DFT results

Formula  Symmetry  Case  Theory  Result  experimental value
N2 Si1 Zn1  R3m  -  r2SCAN+D3(BJ)  cell length a 3.044 Å; lattice parameter c 15.49 Å; ρ 4.866 g/cm³; mean nearest-neighbor separation 1.770 Å; shortest center-to-vertex distance in the Si coordination polyhedron 1.640 Å; longest center-to-vertex distance in the Si coordination polyhedron 1.640 Å  -
Hf2 Pt1 S6  P-3m1  -2% uniaxial strain along [11-20]  HSE06+D3  cell length a 3.574 Å; lattice parameter c 17.39 Å; ρ 6.506 g/cm³; mean nearest-neighbor separation 2.466 Å; shortest center-to-vertex distance in the S coordination polyhedron 2.372 Å; longest center-to-vertex distance in the S coordination polyhedron 2.530 Å  -
Cd1 I6 Pb2  P-31m  -  HSE06+D3  cell length a 7.827 Å; lattice parameter c 7.145 Å; ρ 5.643 g/cm³; mean nearest-neighbor separation 3.071 Å  -
BaAg2TiF8  P2/m  at 8 GPa  DFT-r2SCAN  cell length a 4.323 Å; lattice parameter b 7.587 Å; lattice parameter c 5.106 Å; ρ 5.670 g/cm³; mean nearest-neighbor separation 2.059 Å; shortest center-to-vertex distance in the Ba coordination polyhedron 2.510 Å  -
Cu2 Ga1 Ni1 Pt2  P2/m  -  DFT-r2SCAN  cell length a 3.850 Å; lattice parameter b 3.534 Å; lattice parameter c 6.032 Å; ρ 13.78 g/cm³; mean nearest-neighbor separation 2.568 Å; average distance d_avg from Ni to the 12 nearest atoms 2.621 Å  -
Cd4 Hg2 S1 Te5  P3m1  +2% biaxial strain in the (0001) plane  DFT-r2SCAN  cell length a 4.662 Å; lattice parameter c 21.96 Å; ρ 6.109 g/cm³; mean nearest-neighbor separation 2.780 Å; shortest center-to-vertex distance in the S coordination polyhedron 2.542 Å; longest center-to-vertex distance in the S coordination polyhedron 2.752 Å  -
Co2 La1 Lu1 Si2  Imma  -  DFT-PBEsol  cell length a 5.443 Å; lattice parameter b 5.450 Å; ρ 7.649 g/cm³; mean nearest-neighbor separation 2.494 Å; average distance d_avg from La to the 18 nearest atoms 3.420 Å  -
Al2 As1 In1 P2  Imm2  -  DFT-r2SCAN  cell length a 3.999 Å; lattice parameter b 12.06 Å; lattice parameter c 5.676 Å; ρ 3.708 g/cm³; mean nearest-neighbor separation 2.414 Å  -
Cu3Au-type VPt3  -  -  DFT-r2SCAN  cell length a 3.898 Å; ρ 17.84 g/cm³; mean nearest-neighbor separation 2.756 Å; shortest center-to-vertex distance in the V coordination polyhedron 2.756 Å; longest center-to-vertex distance in the V coordination polyhedron 2.756 Å  a = 3.87 Å (diffraction)
La1 O4 Sb1  I4_1/a  -  DFT-HSE06  cell length a 5.413 Å; lattice parameter c 11.71 Å; ρ 6.282 g/cm³; mean nearest-neighbor separation 1.984 Å  -
VW2  C2/m  -  DFT-r2SCAN  cell length a 9.314 Å; lattice parameter b 4.382 Å; lattice parameter c 5.371 Å; ρ 15.47 g/cm³; mean nearest-neighbor separation 2.674 Å; conventional unit cell angle β 124.9 degrees  -
S1 Se3 Ta1 W1  Pm  +0.75% biaxial strain in the (001) plane  r2SCAN+D3(BJ)  cell length a 5.847 Å; lattice parameter b 3.373 Å; lattice parameter c 6.593 Å; ρ 8.457 g/cm³; mean nearest-neighbor separation 2.494 Å; shortest center-to-vertex distance in the Ta coordination polyhedron 2.439 Å  -
Ag2 S3 Si1  Cc  at 6 GPa  DFT-PBEsol  cell length a 6.198 Å; lattice parameter b 11.93 Å; lattice parameter c 6.244 Å; ρ 5.013 g/cm³; mean nearest-neighbor separation 2.196 Å; shortest center-to-vertex distance in the S coordination polyhedron 2.059 Å  Ag2 S3 Si1 (monoclinic, P21/c) at ambient pressure: density 4.3988 g/cm³ (calculated from X-ray cell)
Cs2CdS2  Ibam  +1.6% biaxial strain in the (010) plane  DFT-r2SCAN  cell length a 7.549 Å; lattice parameter b 13.88 Å; lattice parameter c 6.874 Å; ρ 4.080 g/cm³; mean nearest-neighbor separation 2.971 Å; shortest center-to-vertex distance in the Cs coordination polyhedron 3.536 Å  -
K1 P2 Rh2  I4/mmm  -  DFT-r2SCAN  cell length a 3.900 Å; lattice parameter c 13.13 Å; ρ 5.102 g/cm³; mean nearest-neighbor separation 2.544 Å  a = 3.884 Å
In3Ga2P4As  Imm2  -1% biaxial strain in the (001) plane  DFT-HSE06  cell length a 4.023 Å; lattice parameter b 4.032 Å; lattice parameter c 29.29 Å; ρ 4.773 g/cm³; mean nearest-neighbor separation 2.458 Å; shortest center-to-vertex distance in the In coordination polyhedron 2.528 Å  -
Rh1 V1  Cmmm  +1.6% uniaxial strain along [001]  DFT-r2SCAN  cell length a 5.712 Å; lattice parameter b 6.666 Å; lattice parameter c 2.832 Å; ρ 9.476 g/cm³; mean nearest-neighbor separation 2.477 Å; shortest center-to-vertex distance in the V coordination polyhedron 2.323 Å  -
S3 Se5 Sn3 Ti1  P3m1  -  r2SCAN+rVV10  cell length a 3.708 Å; lattice parameter c 24.36 Å; ρ 5.124 g/cm³; mean nearest-neighbor separation 2.608 Å  -
Sr4Zn2SbAsBi2  Cm  -  DFT-r2SCAN  cell length a 18.93 Å; lattice parameter b 4.557 Å; lattice parameter c 7.531 Å; ρ 5.603 g/cm³; mean nearest-neighbor separation 2.855 Å; conventional unit cell angle β 90.14 degrees  -
Cl1 H2 Lu1 S2  P2_1/m  -  DFT-r2SCAN  cell length a 7.462 Å; lattice parameter b 3.777 Å; lattice parameter c 7.920 Å; ρ 4.219 g/cm³; mean nearest-neighbor separation 1.803 Å; conventional unit cell angle β 102.8 degrees  -
Hf6C  P-31m  -  DFT-r2SCAN  cell length a 5.596 Å; lattice parameter c 5.203 Å; ρ 12.74 g/cm³; mean nearest-neighbor separation 2.258 Å; nearest-neighbor distance averaged over Hf atoms 2.258 Å  -
Co1 Ge1 Nb1  P6_3mc  -  DFT-PBEsol  cell length a 4.004 Å; lattice parameter c 6.137 Å; ρ 8.747 g/cm³; mean nearest-neighbor separation 2.428 Å  -
Mn  R-3m  at 15 GPa  DFT-r2SCAN  cell length a 2.422 Å; lattice parameter c 17.67 Å; ρ 9.150 g/cm³; mean nearest-neighbor separation 2.408 Å; shortest center-to-vertex distance in the Mn coordination polyhedron 2.408 Å; longest center-to-vertex distance in the Mn coordination polyhedron 2.422 Å  Mn (α, body-centered cubic, I-43m) at ambient pressure: density 7.44 g/cm³
Ni5 Ta1  Cmmm  -  DFT-r2SCAN  cell length a 3.596 Å; lattice parameter b 10.60 Å; lattice parameter c 3.615 Å; ρ 11.43 g/cm³; mean nearest-neighbor separation 2.492 Å; shortest center-to-vertex distance in the Ta coordination polyhedron 2.524 Å  -
Al1 Ba2 Mg3  R-3m  -  DFT-r2SCAN  cell length a 6.428 Å; lattice parameter c 15.90 Å; ρ 3.280 g/cm³; mean nearest-neighbor separation 3.396 Å  -
MgAl2O4  Cmcm  -  DFT-r2SCAN  cell length a 2.775 Å; lattice parameter b 9.170 Å; lattice parameter c 9.372 Å; ρ 3.962 g/cm³; mean nearest-neighbor separation 1.899 Å; shortest center-to-vertex distance in the Mg coordination polyhedron 2.016 Å  a = 2.79, b = 9.213, c = 9.397 Å (single crystal, single-crystal X-ray diffraction, on the paper's own axes); MgAl2O4 (spinel, Fd-3m): density 3.58 g/cm³ (transparent ceramic)
Ag1 Al1 Zr2  P4/mmm  -  DFT-r2SCAN  cell length a 3.065 Å; lattice parameter c 8.248 Å; ρ 6.802 g/cm³; mean nearest-neighbor separation 2.976 Å; shortest center-to-vertex distance in the Ag coordination polyhedron 3.021 Å; longest center-to-vertex distance in the Ag coordination polyhedron 3.065 Å  -
marcasite-type RuAs2  Pnnm  -  DFT-r2SCAN  cell length a 5.436 Å; lattice parameter b 6.202 Å; lattice parameter c 3.001 Å; ρ 8.236 g/cm³; mean nearest-neighbor separation 2.456 Å; shortest center-to-vertex distance in the As coordination polyhedron 2.456 Å  a = 5.428, b = 6.183, c = 2.969 Å (diffraction, on the paper's own axes), density 8.364 g/cm³ (loellingite, 298 K)
Ag2 B2 S2 Se1 Te1  C2  -  DFT-r2SCAN  cell length a 10.30 Å; lattice parameter b 5.469 Å; lattice parameter c 6.141 Å; ρ 5.692 g/cm³; mean nearest-neighbor separation 2.151 Å; conventional unit cell angle β 121.0 degrees  -
CaTl2I4  C2/m  -3.6% uniaxial strain along [010]  DFT-PBEsol  cell length a 15.68 Å; lattice parameter b 4.422 Å; ρ 5.548 g/cm³; mean nearest-neighbor separation 3.164 Å; shortest center-to-vertex distance in the I coordination polyhedron 3.088 Å; longest center-to-vertex distance in the I coordination polyhedron 3.372 Å  -
Br1 Cl3 Cs2 I2 Sn1  Fmm2  -  DFT-HSE06  cell length a 10.84 Å; lattice parameter b 11.39 Å; lattice parameter c 11.51 Å; ρ 3.858 g/cm³; mean nearest-neighbor separation 2.892 Å; average distance d_avg from Cs to the 12 nearest atoms 3.987 Å  -
rock-salt NaBr  Fm-3m  at 3 GPa  DFT-PBEsol  cell length a 5.720 Å; ρ 3.652 g/cm³; mean nearest-neighbor separation 2.860 Å; shortest center-to-vertex distance in the Na coordination polyhedron 2.860 Å; longest center-to-vertex distance in the Na coordination polyhedron 2.860 Å; volume strain ε_V -10.18 %  NaBr (cubic, Fm-3m) at ambient pressure: density 3.21 g/cm³ (293 K); NaBr (rock-salt (B1), Fm-3m) at ambient pressure: a = 5.96 Å (298 K)